First-principles data

Crystal & Symmetry & Theory & Remark & E$_f$ [eV atom⁻¹] & observed \\
\hline
ilmenite-type LiNbO$_3$ & #148 & r2SCAN & doubtful: it includes the strain energy of another functional's geometry & -2.83 & LiNbO3 (rhombohedral, R3c): formation enthalpy = -1342 kJ/mol (powder, 298 K, oxide melt solution calorimetry with thermochemical cycle) \\
tetragonal Ag$_2$AlGaTe$_4$ & #82 & r2SCAN & - & -0.39 & - \\
YScIn2N4 & Pm & LAK & doubtful: it includes the strain energy of another functional's geometry & -0.94 & - \\
monoclinic Si$_3$Ge$_8$C & #6 & PBE+D3 & - & 0.22 & - \\
Mo2SSe2Te & P3m1 & MS2 & doubtful: it includes the strain energy of another functional's geometry & -0.61 & - \\
CuAu-ordered Ga$_{0.5}$Al$_{0.5}$N & - & PBE & doubtful: it includes the strain energy of another functional's geometry & -0.92 & - \\
TiSiO4 & P-6m2 & SevenNet-0+D3(BJ) (machine-learned potential) & - & -2.90 & - \\
monoclinic ordered InSb$_{0.4}$As$_{0.6}$ & #5 & r2SCAN & - & -0.32 & - \\
cubic Zr$_3$CrN$_4$ & #221 & SevenNet-0 (machine-learned potential) & - & -1.31 & - \\
Y2PBrCl2 & Pmmm & PET-MAD-S 1.6 (machine-learned potential) & - & -2.01 & - \\
monoclinic Ga$_2$Al$_2$Sb$_3$As & #5 & PBE+D3 & doubtful: it includes the strain energy of another functional's geometry & -0.20 & - \\
monoclinic IrRuNi$_2$Si$_4$ & #6 & PBEsol & - & -0.63 & - \\